{"compound": "monoclinic IrTeS₂", "space_group": "C2/m", "method": "GGA-PBEsol", "unit-cell parameter a [angstrom]": 6.189, "unit cell dimension b [angstrom]": 3.572, "length of lattice vector c [angstrom]": 7.883, "density ρ [g cm⁻³]": 7.577, "mean nearest-neighbour distance [angstrom]": 2.434, "average distance between Ir and its 6 nearest neighbours [angstrom]": 2.356}
{"compound": "tetragonal Ga₃PAs₂", "space_group": "I4̄m2", "system": "-1.2% equibiaxial strain in (001)", "method": "r²SCAN", "unit-cell parameter a [angstrom]": 3.910, "length of lattice vector c [angstrom]": 16.93, "density ρ [g cm⁻³]": 5.003, "mean nearest-neighbour distance [angstrom]": 2.402, "minimum first-shell distance around Ga [angstrom]": 2.374, "distance from Ga to its farthest first-shell neighbor [angstrom]": 2.431}
{"compound": "cubic Mo₆PtGa", "space_group": "Pm3̄", "method": "r²SCAN", "unit-cell parameter a [angstrom]": 4.964, "density ρ [g cm⁻³]": 11.41, "mean nearest-neighbour distance [angstrom]": 2.520}
{"compound": "hexagonal WPt₅", "space_group": "P6̄2m", "system": "3 GPa", "method": "r²SCAN", "unit-cell parameter a [angstrom]": 4.799, "length of lattice vector c [angstrom]": 4.546, "density ρ [g cm⁻³]": 21.23, "mean nearest-neighbour distance [angstrom]": 2.745, "minimum first-shell distance around Pt [angstrom]": 2.723, "distance from Pt to its farthest first-shell neighbor [angstrom]": 2.795}
{"compound": "Ba2CuAgCd2S5", "space_group": "Cm", "system": "+0.75% biaxial strain in the (001) plane", "method": "HSE", "unit-cell parameter a [angstrom]": 14.67, "unit cell dimension b [angstrom]": 4.213, "length of lattice vector c [angstrom]": 9.555, "density ρ [g cm⁻³]": 5.173, "mean nearest-neighbour distance [angstrom]": 2.599, "minimum first-shell distance around Cu [angstrom]": 2.316}
{"compound": "orthorhombic SiSn", "space_group": "Pmma", "method": "r²SCAN", "unit-cell parameter a [angstrom]": 4.179, "unit cell dimension b [angstrom]": 4.255, "length of lattice vector c [angstrom]": 6.061, "density ρ [g cm⁻³]": 4.523, "mean nearest-neighbour distance [angstrom]": 2.521}
{"compound": "monoclinic PbSnSSe", "space_group": "P2/m", "system": "under uniaxial strain of -1% in the [100] direction", "method": "r²SCAN", "unit-cell parameter a [angstrom]": 7.275, "unit cell dimension b [angstrom]": 4.250, "length of lattice vector c [angstrom]": 7.388, "density ρ [g cm⁻³]": 6.739, "mean nearest-neighbour distance [angstrom]": 2.976, "minimum first-shell distance around Sn [angstrom]": 2.957}
{"compound": "orthorhombic H₅NBr₂", "space_group": "Imm2", "system": "6 GPa", "method": "HSE06+D3", "unit-cell parameter a [angstrom]": 5.422, "unit cell dimension b [angstrom]": 5.449, "length of lattice vector c [angstrom]": 6.791, "density ρ [g cm⁻³]": 2.961, "mean nearest-neighbour distance [angstrom]": 1.263, "minimum first-shell distance around Br [angstrom]": 1.478}
{"compound": "ZrMo2O8", "space_group": "C2/c", "system": "-2.4% uniaxial strain along [010]", "method": "r²SCAN", "unit-cell parameter a [angstrom]": 11.62, "unit cell dimension b [angstrom]": 7.729, "length of lattice vector c [angstrom]": 7.483, "density ρ [g cm⁻³]": 4.803, "mean nearest-neighbour distance [angstrom]": 1.827, "minimum first-shell distance around Mo [angstrom]": 1.684, "measured": "ZrMo2O8 (C2/c): a = 11.433, b = 7.935, c = 7.46 Å (single crystal, single-crystal diffraction, on the paper's own axes); unstrained ZrMo2O8 (monoclinic, C2/c): density = 4.771 g/cm³ (powder, X-ray density, X-ray diffraction)"}
{"compound": "orthorhombic carborundum", "space_group": "I2₁2₁2₁", "system": "-1% equibiaxial strain in (001)", "method": "r²SCAN", "unit-cell parameter a [angstrom]": 4.334, "unit cell dimension b [angstrom]": 4.432, "length of lattice vector c [angstrom]": 9.031, "density ρ [g cm⁻³]": 3.071, "mean nearest-neighbour distance [angstrom]": 1.792, "minimum first-shell distance around Si [angstrom]": 1.919, "measured": "unstrained SiC (moissanite (hexagonal), P63mc): density = 3.2 g/cm³"}
{"compound": "hexagonal TiCu₂", "space_group": "P6/mmm", "method": "r²SCAN", "unit-cell parameter a [angstrom]": 4.218, "length of lattice vector c [angstrom]": 2.528, "density ρ [g cm⁻³]": 7.458, "mean nearest-neighbour distance [angstrom]": 2.466, "average distance between Cu and its 11 nearest neighbours [angstrom]": 2.620}
{"compound": "SrCaY2Au4Zn4", "space_group": "C2/m", "method": "r²SCAN", "unit-cell parameter a [angstrom]": 16.98, "unit cell dimension b [angstrom]": 4.521, "length of lattice vector c [angstrom]": 7.805, "density ρ [g cm⁻³]": 8.442, "mean nearest-neighbour distance [angstrom]": 2.791, "∠(a, c) of the conventional cell [°]": 117.2}
{"compound": "trigonal VHfS₃Se", "space_group": "P3m1", "method": "r2SCAN+rVV10", "unit-cell parameter a [angstrom]": 3.508, "length of lattice vector c [angstrom]": 11.78, "density ρ [g cm⁻³]": 5.352, "mean nearest-neighbour distance [angstrom]": 2.478}
{"compound": "monoclinic InGa₅Se₅S", "space_group": "Cm", "system": "1 GPa", "method": "r2SCAN+D3(BJ)", "unit-cell parameter a [angstrom]": 15.91, "unit cell dimension b [angstrom]": 3.751, "length of lattice vector c [angstrom]": 11.72, "density ρ [g cm⁻³]": 5.128, "mean nearest-neighbour distance [angstrom]": 2.423, "minimum first-shell distance around Se [angstrom]": 2.440}
{"compound": "LaFeSi3", "space_group": "Fmm2", "method": "GGA-PBEsol", "remark": "doubtful", "unit-cell parameter a [angstrom]": 5.849, "mean nearest-neighbour distance [angstrom]": 2.404}
{"compound": "trigonal In₂GaAlP₄", "space_group": "P3m1", "system": "2 GPa", "method": "HSE", "unit-cell parameter a [angstrom]": 3.974, "length of lattice vector c [angstrom]": 13.13, "density ρ [g cm⁻³]": 4.162, "mean nearest-neighbour distance [angstrom]": 2.412, "minimum first-shell distance around Ga [angstrom]": 2.367, "distance from Ga to its farthest first-shell neighbor [angstrom]": 2.411}
{"compound": "hexagonal tungsten dinitride", "space_group": "P6̄m2", "method": "r²SCAN", "unit-cell parameter a [angstrom]": 2.910, "length of lattice vector c [angstrom]": 3.893, "density ρ [g cm⁻³]": 12.32, "mean nearest-neighbour distance [angstrom]": 1.640, "minimum first-shell distance around W [angstrom]": 2.087, "distance from W to its farthest first-shell neighbor [angstrom]": 2.087, "measured": "WN2 (phase not stated): density = 7.7 g/cm³ (298 K)"}
{"compound": "tetragonal Tl₂CdZnF₆", "space_group": "P4/mmm", "system": "-1.2% equibiaxial strain in (001)", "method": "r²SCAN", "unit-cell parameter a [angstrom]": 4.248, "length of lattice vector c [angstrom]": 8.538, "density ρ [g cm⁻³]": 7.550, "mean nearest-neighbour distance [angstrom]": 2.236, "minimum first-shell distance around F [angstrom]": 1.960, "distance from F to its farthest first-shell neighbor [angstrom]": 2.124}
{"compound": "LaNi2P2", "space_group": "I4/mmm", "method": "r²SCAN", "unit-cell parameter a [angstrom]": 3.991, "length of lattice vector c [angstrom]": 9.693, "density ρ [g cm⁻³]": 6.845, "mean nearest-neighbour distance [angstrom]": 2.453, "minimum first-shell distance around Ni [angstrom]": 2.289, "distance from Ni to its farthest first-shell neighbor [angstrom]": 2.289, "measured": "a = 4.01, c = 9.604 Å (295 K, X-ray diffraction)"}
{"compound": "tetragonal Rh₄Au", "space_group": "I4/m", "method": "r²SCAN", "unit-cell parameter a [angstrom]": 6.116, "length of lattice vector c [angstrom]": 3.860, "density ρ [g cm⁻³]": 14.00, "mean nearest-neighbour distance [angstrom]": 2.665, "average distance between Au and its 12 nearest neighbours [angstrom]": 2.748}
{"compound": "tetragonal Ag₂Rh₅", "space_group": "I4/mmm", "system": "under uniaxial strain of +3% in the [001] direction", "method": "r²SCAN", "unit-cell parameter a [angstrom]": 2.698, "length of lattice vector c [angstrom]": 28.61, "density ρ [g cm⁻³]": 11.65, "mean nearest-neighbour distance [angstrom]": 2.672, "minimum first-shell distance around Ag [angstrom]": 2.698, "distance from Ag to its farthest first-shell neighbor [angstrom]": 3.011}
{"compound": "tetragonal titanium monoaluminide", "space_group": "P4/mmm", "method": "r²SCAN", "unit-cell parameter a [angstrom]": 2.814, "length of lattice vector c [angstrom]": 12.58, "density ρ [g cm⁻³]": 3.743, "mean nearest-neighbour distance [angstrom]": 2.814, "measured": "TiAl (γ, P4/mmm): density = 3.7 g/cm³"}
{"compound": "rhombohedral TiIr₃O₈", "space_group": "R3̄", "method": "r²SCAN", "unit-cell parameter a [angstrom]": 6.905, "length of lattice vector c [angstrom]": 8.423, "density ρ [g cm⁻³]": 10.78, "mean nearest-neighbour distance [angstrom]": 1.991}
{"compound": "orthorhombic Cd₃S₂Se", "space_group": "Cmc2₁", "method": "r²SCAN", "unit-cell parameter a [angstrom]": 12.67, "unit cell dimension b [angstrom]": 7.309, "length of lattice vector c [angstrom]": 6.867, "density ρ [g cm⁻³]": 5.017, "mean nearest-neighbour distance [angstrom]": 2.564, "average distance between Se and its 4 nearest neighbours [angstrom]": 2.653}
{"compound": "hexagonal InGaO3", "space_group": "P63/mmc", "method": "r²SCAN", "unit-cell parameter a [angstrom]": 3.321, "length of lattice vector c [angstrom]": 12.04, "density ρ [g cm⁻³]": 6.713, "mean nearest-neighbour distance [angstrom]": 1.988, "measured": "a = 3.31, c = 12.039 Å (database record of J. Inorg. Nucl. Chem. 30)"}
{"compound": "monoclinic KAsF₄", "space_group": "C2", "system": "-0.75% equibiaxial strain in (001)", "method": "r²SCAN", "remark": "doubtful: two programs disagree under PBEsol", "unit-cell parameter a [angstrom]": 7.777, "minimum first-shell distance around As [angstrom]": 1.762}
{"compound": "rhombohedral In₂Al₂P₃As", "space_group": "R3m", "system": "+1.5% equibiaxial strain in (0001)", "method": "HSE", "unit-cell parameter a [angstrom]": 4.113, "length of lattice vector c [angstrom]": 39.56, "density ρ [g cm⁻³]": 3.880, "mean nearest-neighbour distance [angstrom]": 2.452, "minimum first-shell distance around In [angstrom]": 2.534, "distance from In to its farthest first-shell neighbor [angstrom]": 2.624}
{"compound": "monoclinic CdGeAsSb", "space_group": "Cc", "system": "+1% equibiaxial strain in (100)", "method": "GGA-PBEsol", "unit-cell parameter a [angstrom]": 8.692, "unit cell dimension b [angstrom]": 8.790, "length of lattice vector c [angstrom]": 7.316, "density ρ [g cm⁻³]": 5.619, "mean nearest-neighbour distance [angstrom]": 2.558, "minimum first-shell distance around Ge [angstrom]": 2.474}
{"compound": "chalcopyrite zinc tin diphosphide", "system": "-1% equibiaxial strain in (001)", "method": "GGA-PBEsol", "unit-cell parameter a [angstrom]": 5.567, "length of lattice vector c [angstrom]": 11.39, "density ρ [g cm⁻³]": 4.628, "mean nearest-neighbour distance [angstrom]": 2.392, "minimum first-shell distance around Sn [angstrom]": 2.511, "distance from Sn to its farthest first-shell neighbor [angstrom]": 2.511, "measured": "unstrained ZnSnP2 (I-42d): a = 5.651 Å; unstrained ZnSnP2 (chalcopyrite, I-42d): density = 4.53 g/cm³ (from lattice constants)"}
{"compound": "In4N3Sb", "space_group": "Pmm2", "method": "r²SCAN", "unit-cell parameter a [angstrom]": 3.550, "unit cell dimension b [angstrom]": 7.950, "length of lattice vector c [angstrom]": 5.414, "density ρ [g cm⁻³]": 6.772, "mean nearest-neighbour distance [angstrom]": 2.265, "average distance between N and its 4 nearest neighbours [angstrom]": 2.204}
{"compound": "trigonal IrTeCl", "space_group": "P3m1", "method": "r2SCAN+D3(BJ)", "unit-cell parameter a [angstrom]": 3.740, "length of lattice vector c [angstrom]": 5.887, "density ρ [g cm⁻³]": 8.271, "mean nearest-neighbour distance [angstrom]": 2.569}
{"compound": "Sr2Ru4Ge2AsP", "space_group": "Amm2", "system": "-1% biaxial strain in the (100) plane", "method": "r²SCAN", "unit-cell parameter a [angstrom]": 5.986, "unit cell dimension b [angstrom]": 5.898, "length of lattice vector c [angstrom]": 10.52, "density ρ [g cm⁻³]": 7.429, "mean nearest-neighbour distance [angstrom]": 2.531, "minimum first-shell distance around Ge [angstrom]": 2.424}